Calculated properties

| formula | space group | lab value | method | cell volume per atom [Å^3/atom] |
|---|---|---|---|---|
| Ba9 O24 Sb2 V4 | P-3m1 | - | r2SCAN meta-GGA | 16.4 |
| wolframite-type scandium orthoniobate | - | - | r2SCAN+rVV10 | 11.5 |
| Nb4 Si3 V1 | I4/mcm | - | r2SCAN meta-GGA | 15.3 |
| Cl6 Hf1 Te8 | P-1 | - | r2SCAN+rVV10 | 32.2 |
| Al1 Ba1 La1 O6 Ti1 | P4mm | - | r2SCAN meta-GGA | 11.9 |
| Al4 As1 P3 | P2/m | - | r2SCAN meta-GGA | 21.2 |
| Ge1 Sn1 Te2 | P2_1/c | - | r2SCAN meta-GGA | 31.8 |
| S2 Sb1 Sc4 | Cmcm | - | r2SCAN meta-GGA | 20.4 |
| YScO3 | P63cm | - | r2SCAN meta-GGA | 13.4 |
| Hf2 In1 Pt2 | P4_2/mnm | - | r2SCAN meta-GGA | 19.1 |
| Lu2Si2O7 | P21/c | Lu2Si2O7 (C2/m): volume 12.51 Å³/atom (293 K, diffraction) | r2SCAN meta-GGA | 12.4 |
| Al2 As2 Be1 Te2 Zn1 | P-42_1m | - | r2SCAN meta-GGA | 24.2 |
| Hf1 Pt4 | I4/m | - | r2SCAN meta-GGA | 16.1 |
| Be1 Bi18 C1 In4 Zr30 | P-31m | - | r2SCAN meta-GGA | 22.6 |
| Au20 Co18 Ge3 | P3 | - | r2SCAN meta-GGA | 14.5 |
| BeAl2SiAs4 | I-4 | - | r2SCAN meta-GGA | 20.8 |